Simulation summary

Compound & Symmetry & Case & Theory & Remark & Electron affinity [eV] & lab value \\
\hline
BaBiO$_2$Cl & Cmcm & (100) face, 8.7 Å thin film & DFT-LDA & - & 3.26 & - \\
tetragonal ZrO$_2$ & - & (100) face, 5.4 Å thin film & DFT (PBE) & - & 2.21 & ZrO2 (phase not stated): electron affinity = 2.07 eV \\
MgCd4Se3Te2 & R3m & (11-20) surface, 6.6 Å film & WC & - & 3.75 & - \\
ordered GeS$_{1.5}$Se$_{0.5}$ & - & 2D slab & PBEsol+D3(BJ) & doubtful & 5.93 & - \\
ZrPtSe$_2$Te$_2$ & Pm & 2D slab, 1-layer-thick film & PBE+D3(BJ) & doubtful & 4.60 & - \\
3R-WS$_2$ & - & 2D slab, 3 ML & rSCAN & doubtful & 4.01 & - \\
InGaO$_3$ & R-3 & (0001) face, 14.0 Å thin film & HSE06@PBE & - & 3.85 & - \\
ordered Cd$_{0.5}$Zn$_{0.5}$Te & I-42d & (110) face, 8.9 Å thin film & PBE+D4 & - & 3.18 & - \\
MgTiN2 & Pnma & (001) surface, 10.7 Å film & r2SCAN meta-GGA & - & 2.66 & - \\
AlSb & F-43m & (110) face, 17.4 Å thin film & SCAN & - & 4.24 & electron affinity = 3.6 eV ((110) face, photoelectric threshold minus the band gap) \\
ordered SnS$_{1.4}$Se$_{0.6}$ & Cm & 2D slab, 2 ML & vdW-DF-cx & doubtful & 5.32 & - \\
WSSe & P-3m1 & 2D slab, 1-layer-thick film & SCAN & doubtful & 3.37 & - \\